Calculated properties

According to mBEEF, Cu3Au-type ScIr₃ has an atomic volume of 14.6 Å³/atom.
According to PBEsol, LaCuZn₂Al in Imm2 (remark: without LO-TO splitting) has a top zone-centre optical mode of 266 cm⁻¹.
At the r2SCAN level, germanium arsenide in I4mm (remark: without LO-TO splitting) shows a top zone-centre optical mode of 240 cm⁻¹. When GeAs (C2/m) is measured, the highest zone-centre phonon is 308 cm⁻¹ (single crystal, polarized Raman).
At the PET-OMAD-S (machine-learned potential) level, Nb₂H in C2/m (remark: without LO-TO splitting) shows a top zone-centre optical mode of 1717 cm⁻¹.
At the rVV10 level, AgBrCl in P2₁/m ([010] axis strained uniaxially by +2%) (remark: without LO-TO splitting) shows a top zone-centre optical mode of 219 cm⁻¹.
According to r2SCAN, stannite copper cadmium germanium sulfide (remark: without LO-TO splitting) has a top zone-centre optical mode of 374 cm⁻¹. In the lab, Cu2CdGeS4 (Pmn21) shows a highest zone-centre phonon of 388 cm⁻¹ (powder, 295 K, micro-Raman).
At the HSE06 level, HgGePAs in I212121 shows a theoretical energy band gap of 0.21 eV.
According to HSE06, Li₂CuNi₅ in I4/mmm has a theoretical energy band gap of 0.00 eV.
At the HISS level, ScRuNiZn in Pmmm shows a theoretical energy band gap of 0.00 eV.
According to PBEsol, ScBi₂SbS₆ in P1 ([001] axis strained uniaxially by -2.4%) has a strain energy of 2.038 meV/atom and a uniaxial stress (tension positive) of -1.033 GPa.
According to LDA, MgZnSeTe in I2₁2₁2₁ (pressurized to 8 GPa) has an atomic volume of 23.8 Å³/atom.
According to HSE06, PbLaO₂F in P2₁/m has a theoretical energy band gap of 3.64 eV.
At the rVV10 level, magnesium metagermanate in P2₁/m (biaxial ε_∥ = +1.2%, (001) plane) (remark: without LO-TO splitting) shows a top zone-centre optical mode of 801 cm⁻¹. In experiments on unstrained MgGeO3 (R-3), the highest zone-centre phonon is 719 cm⁻¹ (powder, 293 K, Raman spectroscopy).
According to AM05, Hf2In2N in R-3m has an atomic volume of 18.2 Å³/atom.
According to MVS, Sc₆AlN₇ in Immm (remark: doubtful) has an effective mass of electrons of 0.27 mₑ.
According to r2SCAN, Zr2AuAg in Pmm2 has an electron-phonon interaction constant lambda of 0.738 and an average distance an electron travels between collisions at 300 K of 2.786 nm.
At the HSE06 level, Co₄Ga₃Ge in P4/mmm ([110] axis strained uniaxially by +0.5%) shows an electronic density of states near the Fermi level (within about 0.2 eV) of 0.319 states/eV per atom, a degree of spin polarisation around E_F of -17.11 % and a largest atomic spin magnetic moment of 1.080 μB.
According to HSE12s, Mo₃In in P4/mmm (with the lattice vectors of Ta₃In) has an electronic density of states near the Fermi level (within about 0.2 eV) of 0.493 states/eV per atom and a mean magnitude of the group velocity on the Fermi surface of 5.493 10⁵ m/s.
At the EAM (force field) level, ZrNiCuAl in F-43m (+1.5% biaxial strain in the (001) plane) shows an atomic volume of 15.0 Å³/atom.
At the HSE06 level, Mg₄IrPdIn₂ in P6̄m2 shows an electronic density of states near the Fermi level (within about 0.2 eV) of 0.438 states/eV per atom.
According to SevenNet-l3i5 (machine-learned potential), Zr6NiIn2 in P-62m (remark: without LO-TO splitting) has a top zone-centre optical mode of 204 cm⁻¹.
At the PBEsol level, Mg6ZnO7 in I4/mmm (+2.4% biaxial strain in the (110) plane) (remark: without LO-TO splitting) shows a top zone-centre optical mode of 620 cm⁻¹.
At the r2SCAN level, Ca₄MgTe₅ in Immm (biaxial ε_∥ = +1%, (001) plane) shows an atomic volume of 31.7 Å³/atom.
At the r2SCAN+D3(BJ)-ATM level, silver gallium selenide in P4̄m2 shows an enthalpy of formation of -0.49 eV atom⁻¹. In the lab, AgGaSe2 (I-42d) shows a formation enthalpy of -239.4 kJ/mol, or -0.6203 eV/atom (298 K, EMF).
At the N12-SX level, Sr₂HfO₄ in Pbam (biaxial ε_∥ = +3%, (001) plane) shows a theoretical energy band gap of 5.18 eV.
According to r2SCAN, Cd₂Zn₃S₄Se in R3m has a theoretical energy band gap of 1.81 eV.
At the MACE-MPA-0 (machine-learned potential) level, Sr₂Sc₂O₅ in C2/m shows an enthalpy of formation of -3.29 eV atom⁻¹.
According to r2SCAN+D3(BJ)-ATM, Cs₂LiInCl₆ in P3̄m1 ([11̄00] axis strained uniaxially by +0.75%) has an atomic volume of 28.4 Å³/atom. In experiments on unstrained Cs2LiInCl6 (R-3m), the volume is 28.02 Å³/atom (diffraction).
At the BLYP level, LiNbIrIn in F4̄3m shows a theoretical minimum direct energy gap of 0.964 eV.
At the r2SCAN level, LaGaSe2 in P21/m shows a static dielectric constant ε_0 of 30.4.
At the HSE06 level, Au₂SiBi₂ in P2₁/m shows a theoretical energy band gap of 0.00 eV.
According to rVV10, BaOCl in C2/m has an atomic volume of 24.0 Å³/atom.